Formula & Symmetry & System & expt. & Functional & Remark & Result \\
\hline
SnCuBaP & P4/nmm & - & - & r²SCAN+rVV10 & - & average Bader volume per Ba atom 27.9 Å^3; average Bader volume per Cu atom 12.8 Å^3; average Bader volume per Sn atom 34.7 Å^3; average Bader volume per P atom 25.2 Å^3 \\
Cr3Te4 & C2/m & - & bulk modulus = 43 GPa (powder, synchrotron XRD in diamond anvil cell to 30 GPa) & r²SCAN+rVV10 & - & log-log slope of magnetic moment versus volume 0.44; bulk modulus (K) 56.4 GPa \\
Y2TbLi3S6 & C2/m & - & - & r2SCAN & - & enthalpy of formation -2.12 eV atom⁻¹ \\
PdBaBr5 & C2/c & - & - & r²SCAN+rVV10 & - & EFG V_zz (Ba) -5.78 ×10²¹ V/m²; asymmetry parameter of the electric field gradient at Ba 0.88; magnitude of C_Q(Ba) 33.0 MHz; maximum barium nuclear quadrupole resonance (NQR) frequency 18.5 MHz \\
Sc2PtSb & Amm2 & - & - & r2SCAN & - & C11 167 GPa; C12 82.8 GPa; C13 88.2 GPa; C22 142 GPa; C23 53.9 GPa; C33 167 GPa \\
rock-salt YTe & - & - & - & r²SCAN+rVV10 & - & R(450 nm) 9 %; R(550 nm) 27 %; R(633 nm) 48 %; R(650 nm) 52 % \\
YTmRb2Se4 & P2/m & - & - & HSE06 & 4f levels left out & calculated energy gap 2.75 eV \\
PbTlF3 & R3c & - & - & r2SCAN & - & d_NN(Pb–F) 2.34 Å; d_NN(Tl–F) 2.65 Å \\
ZnPdNiTi & I-4m2 & - & - & r2SCAN & - & Ti 3d contribution to N(E_F) in states per eV per Ti atom 0.53; Ni 3d contribution to N(E_F) in states per eV per Ni atom 0.23; Pd 4d contribution to N(E_F) in states per eV per Pd atom 0.10; Zn 3d contribution to N(E_F) in states per eV per Zn atom 0.004 \\
Ba4AsNI2 & P2/m & - & - & r2SCAN & - & r²SCAN bandgap excluding SOC 1.20 eV \\
AlAu5 & Cmmm & - & - & r2SCAN & - & Au 5d contribution to N(E_F) in states per eV per Au atom 0.089; Al 3p contribution to N(E_F) in states per eV per Al atom 0.41 \\
Al4InCu3La2 & P-4m2 & - & - & r2SCAN & - & imaginary dielectric function ε_2 (interband only) at 0.5 eV 58; imaginary dielectric function ε_2 (interband only) at 0.75 eV 28; imaginary dielectric function ε_2 (interband only) at 1 eV 22; imaginary dielectric function ε_2 (interband only) at 1.25 eV 21; imaginary dielectric function ε_2 (interband only) at 1.5 eV 18; imaginary dielectric function ε_2 (interband only) at 2 eV 20 \\
NiCa2SrBa & P4/mmm & - & - & r2SCAN & - & ⟨q_Bader⟩(Ba) 0.73 e; ⟨q_Bader⟩(Sr) 0.10 e; ⟨q_Bader⟩(Ca) 0.86 e; ⟨q_Bader⟩(Ni) -2.55 e \\
Sn2Ni4Sc3 & P-3m1 & - & - & r2SCAN & - & 3d orbital population per Sc atom (occupied states) 2.0; barycentre of the filled part of the Sc 3d band referenced to the Fermi energy -2.26 eV; 3d orbital population per Ni atom (occupied states) 8.9; barycentre of the filled part of the Ni 3d band referenced to the Fermi energy -1.86 eV; 5s orbital population per Sn atom (occupied states) 1.4; barycentre of the filled part of the Sn 5s band referenced to the Fermi energy -8.44 eV \\
monoclinic GaTlS2 & - & - & - & r²SCAN+rVV10 & - & average electron effective mass 0.41 m_0 \\
La5NiGa2 & Pbam & - & - & r2SCAN & - & real relative permittivity (n² − k²) at 633 nm -4.3; imaginary dielectric function ε_2(633 nm) 21 \\
LaNi3Zn2 & P6/mmm & - & - & r2SCAN & - & R(450 nm) 46 %; R(550 nm) 55 %; R(633 nm) 62 %; R(650 nm) 63 % \\
AlPtRuMn & F-43m & ruthenium-99 Mössbauer spectra & - & r2SCAN & - & asymmetry parameter of the electric field gradient at Ru 0.00 \\
SrRaCl4 & P4/mmm & - & - & r²SCAN+rVV10 shifted to the HSE06 gap & - & refractive index at 589 nm (E ⊥ c) 1.71; refractive index n in the crystallographic c direction at λ = 589 nm 1.72 \\
RuZr2Sc & Imm2 & - & - & r2SCAN & - & magnitude of C_Q(Ru) 68.9 MHz; maximum ruthenium nuclear quadrupole resonance (NQR) frequency 19.4 MHz \\
Ag2SHCl & P4mm & - & - & r²SCAN+rVV10 & - & average electron effective mass 0.36 m_0 \\
LaTiO3 & R-3c & - & LaTiO3 (GdFeO3 type, Pnma): Néel temperature = 140 K (approximate) & r²SCAN+U & - & Néel transition temperature 61 K; mean-field transition temperature T_MF 82 K; θ_CW -85 K; energy span of the magnon dispersion 47 meV; maximum magnon velocity 17 km/s \\
PtCuSe3 & C2/m & - & - & r2SCAN & - & 3d orbital population per Cu atom (occupied states) 9.6; barycentre of the filled part of the Cu 3d band referenced to the Fermi energy -2.52 eV; 5d orbital population per Pt atom (occupied states) 8.4; barycentre of the filled part of the Pt 5d band referenced to the Fermi energy -4.13 eV; 4p orbital population per Se atom (occupied states) 4.4; barycentre of the filled part of the Se 4p band referenced to the Fermi energy -3.43 eV \\
HgAg2IBr3 & Cm & - & - & r²SCAN+rVV10 shifted to the HSE06 gap & - & long-wavelength refractive index 2.32; high-frequency dielectric constant 5.36; n(589 nm) 2.52; long-wavelength Δn 0.288; birefringence Δn at 589 nm 0.424; absorption threshold for vertical transitions at α = 1 μm⁻¹ 2.40 eV \\